Formula & Space group & Case & Theory & Remark & Result & experiment \\
\hline
Hf$_{2}$LaNaO$_{6}$ & Amm2 & pressurized to 6 GPa & DFT-PBE & - & hole mass (harmonic mean over directions) 1.408 m_e & - \\
tetragonal red lead & - & uniaxial strain ∥ [100]: +2%, transverse dimensions constant & DFT-PBEsol & - & hole mass (harmonic mean over directions) 1.157 m_e; energy relative to the unstrained cell 0.884 meV/atom; uniaxial stress, positive in tension 0.892 GPa & - \\
zinc-blende AlP & F-43m & - & GLLB-SC & - & hole mass (harmonic mean over directions) 0.393 m_e & - \\
AgRbO & I4/mmm & -1.5% biaxial strain parallel to (001), zero out-of-plane strain & DFT-PBEsol & doubtful & hole mass (harmonic mean over directions) 3.381 m_e & - \\
sodium bismuth titanate & P4mm & - & DFT (LDA) & - & hole mass (harmonic mean over directions) 0.536 m_e & - \\
WIn$_{6}$O$_{12}$ & R$\bar{3}$ & under biaxial strain of +4.5% in the (0001) plane & DFT-PBEsol & - & hole mass (harmonic mean over directions) 4.267 m_e; mean in-plane stress, positive in tension 9.123 GPa & - \\
orthorhombic cesium lead bromide & - & -1% strain applied along the [100] axis & r2SCAN+rVV10 & - & hole mass (harmonic mean over directions) 1.532 m_e & unstrained CsPbBr3 (Pnma): hole mass = 0.26 m_e (angle-resolved photoelectron spectroscopy) \\
ordered Sn$_{0.5}$Ge$_{0.5}$N & Ima2 & under biaxial strain of +1.5% in the (001) plane & PW91 & - & hole mass (harmonic mean over directions) 0.627 m_e; energy relative to the unstrained cell 4.189 meV/atom; mean in-plane stress, positive in tension 2.903 GPa & - \\
nickel orthotellurate & R3 & -3% biaxial strain parallel to (0001), zero out-of-plane strain & DFT (r2SCAN) & - & hole mass (harmonic mean over directions) 3.761 m_e; largest spin moment on one atom 1.646 μB; energy relative to the unstrained cell 29.41 meV/atom; mean in-plane stress, positive in tension -15.73 GPa & unstrained Ni3TeO6 (R3): ordered moment = 1.93 μB (for Ni, 1.5 K, neutron powder diffraction) \\
Cd$_{2}$Mg$_{2}$SiGeO$_{8}$ & Imm2 & - & DFT-PBE & - & hole mass (harmonic mean over directions) 1.056 m_e & - \\
Sn$_{2}$GeSi$_{3}$N$_{8}$ & Pm & under biaxial strain of +1% in the (001) plane & GLLB-SC & - & hole mass (harmonic mean over directions) 1.594 m_e & - \\
lutetium stannate & C2/m & - & DFT-PBEsol & - & hole mass (harmonic mean over directions) 1.966 m_e; shear modulus (Hill average) 36.71 GPa; Young's modulus (Hill average) 99.68 GPa; Poisson's ratio (Hill average) 0.357; longitudinal speed of sound in a polycrystal 4.920 km/s & - \\
cesium auride & Pm$\bar{3}$m & -0.75% strain applied along the [111] axis & DFT (r2SCAN) & - & hole mass (harmonic mean over directions) 0.138 m_e & - \\
Ta$_{2}$LuLaO$_{8}$ & C2 & under biaxial strain of -2.4% in the (100) plane & r2SCAN+rVV10 & doubtful & hole mass (harmonic mean over directions) 2.556 m_e & - \\
low kalsilite (AlKSiO$_{4}$) & - & - & DFT (r2SCAN) & - & hole mass (harmonic mean over directions) 1.964 m_e & - \\
Ga8Te3Se3S2 & Pm & - & rSCAN & - & hole mass (harmonic mean over directions) 0.329 m_e & - \\
Bi$_{2}$Ca$_{2}$Se$_{5}$ & P$\bar{3}$m1 & lattice fixed to that of Pb$_{2}$Bi$_{2}$Se$_{5}$ & rev-vdW-DF2 & - & hole mass (harmonic mean over directions) 0.660 m_e & - \\
ordered CdS$_{0.5}$Se$_{0.5}$ & P3m1 & +0.5% strain applied along the [11$\bar{2}$0] axis & DFT-PBEsol & - & hole mass (harmonic mean over directions) 0.231 m_e; energy relative to the unstrained cell 0.074 meV/atom; uniaxial stress, positive in tension 0.230 GPa & - \\
zirconia & Pbcn & - & DFT-PBE & - & hole mass (harmonic mean over directions) 2.424 m_e & - \\
half-Heusler FeTaSb & - & - & DFT-PBE & - & hole mass (harmonic mean over directions) 0.957 m_e; shear modulus (Hill average) 88.72 GPa; Young's modulus (Hill average) 227.9 GPa; elastic constant C11 327.9 GPa; elastic constant C12 100.4 GPa & - \\
NiKCsF$_{6}$ & F$\bar{4}$3m & - & DFT (LDA) & - & hole mass (harmonic mean over directions) 2.701 m_e & - \\
Ta$_{2}$ScLaO$_{8}$ & Cm & +1% strain applied along the [100] axis & DFT-PBEsol & doubtful & hole mass (harmonic mean over directions) 4.610 m_e & - \\
calcite-type strontium carbonate & - & +1.5% strain applied along the [1$\bar{1}$00] axis & DFT-PBEsol & doubtful & hole mass (harmonic mean over directions) 2.453 m_e & - \\
GeSi$_{2}$N$_{4}$ & Cc & - & DFT-PBEsol & doubtful & hole mass (harmonic mean over directions) 1.374 m_e & - \\
ordered Sn$_{0.25}$Ge$_{0.75}$O$_{2}$ & Immm & -0.8% strain applied along the [010] axis & PBE+D3(BJ) & - & hole mass (harmonic mean over directions) 1.350 m_e & - \\
NaMg4LaP4 & P2/m & - & DFT (LDA) & - & hole mass (harmonic mean over directions) 0.357 m_e & - \\
GeTiO3 & P4mm & - & DFT-PBEsol & - & hole mass (harmonic mean over directions) 0.611 m_e & - \\
Ti$_{2}$PbSrO$_{6}$ & Fm$\bar{3}$m & -1.5% strain applied along the [111] axis & DFT-PBE & doubtful & hole mass (harmonic mean over directions) 1.433 m_e & - \\
AlScIn$_{2}$O$_{6}$ & P$\bar{6}$m2 & - & DFT-PBEsol & doubtful & hole mass (harmonic mean over directions) 2.449 m_e & - \\
Y2HfTiO7 & Cm & pressure: 2.5 GPa & DFT (r2SCAN) & doubtful & hole mass (harmonic mean over directions) 3.303 m_e & - \\
NbTaLi$_{2}$O$_{6}$ & R$\bar{3}$ & - & PW91 & - & hole mass (harmonic mean over directions) 1.732 m_e & - \\
Ga3AlAs4 & I-42m & +1% uniaxial strain along [100] & rev-vdW-DF2 & - & hole mass (harmonic mean over directions) 0.097 m_e & - \\